First-principles data

LDA run on cubic BaZrO3 (space group Pm-3m), started as R3m (remark: doubtful: it includes the strain energy of another functional's geometry) finished: formation energy = -3.8 eV per atom; vs measured: formation enthalpy -1779 kJ/mol (cubic perovskite, powder, 298.15 K, bomb calorimetry)
rVV10 run on orthorhombic ordered GeS0.5Se0.5 (space group Amm2) finished: me* = 0.28 m_0
PBEsol run on cubic ordered Al0.25In0.75N (space group P-43m) finished: formation energy = -0.4 eV per atom
PBE+rVV10L run on monoclinic AgCuO2 (space group C2/m), -2% equibiaxial strain in (001) finished: volume = 12 Å^3/atom; vs measured: unstrained AgCuO2 (R-3m): volume 12.39 Å³/atom (diffraction)
r²SCAN run on trigonal Ba3Nb2CrO9 (space group P-3m1) finished: total magnetic moment per atom = 0.1 μ_B/atom
LDA run on orthorhombic CoIr2Si6 (space group Immm) finished: electronic density of states near the Fermi level (within about 0.2 eV) = 0.353 states/eV per atom
rigid-ion Morse (force field) run on tetragonal Ca2TiSnO6 (space group P4/mmm) finished: K0 = 168 GPa
PBE run on orthorhombic NbWMo2 (space group Cmm2), ε_[100] = -1.5%, uniaxial finished: electronic density of states near the Fermi level (within about 0.2 eV) = 0.479 states/eV per atom, average vF = 6.995 10⁵ m/s, elastic strain energy = 4.493 meV per atom, axial stress under uniaxial loading (tensile positive) = -5.813 GPa